Calculated properties

Within PBEsol, Lu₂OS₂ in P2₁/c (at 10 GPa) is found to have a volume of 16.3 Å³/atom.

Within PBEsol, LiCa2AgCl6 in R3 (+1% biaxial strain in the (0001) plane) is found to have a volume of 23.8 Å³/atom.

W2MoNi in Fm-3m was studied in r2SCAN, where its volume equals 14.6 Å³/atom.

Within PET-MAD-S 1.6 (machine-learned potential), CaHfSe3 in Amm2 is found to have a volume of 28.4 Å³/atom.

Within r2SCAN, Ba₆GeO₂Si in I4̄2m (+3% uniaxial strain along [110]) is found to have a volume of 31.3 Å³/atom.

Within PBEsol, FeSi₂Ta₂ in P4/mbm is found to have a volume of 14.0 Å³/atom.

Within HSE06, CuFe2Se4 in C2/m (remark: doubtful: the cell isn't fully relaxed) is found to have a volume of 18.1 Å³/atom.

Mn₃Si in Fm3̄m was studied in SevenNet-l3i5 (machine-learned potential), where its volume equals 11.2 Å³/atom. In the lab, Mn3Si (Fm-3m) shows a volume of 11.67 Å³/atom (diffraction).